crystal  symmetry  system  functional  volume [Å³/atom]  observed
Pd2AuMg  P42/mmc  +1% uniaxial strain along [110]  PBEsol  16  -
barium metastannate  No. 221  external pressure of 12 GPa  rigid-ion Morse (force field)  13  BaSnO3 (Pm-3m) at ambient pressure: volume 13.87 Å³/atom (diffraction)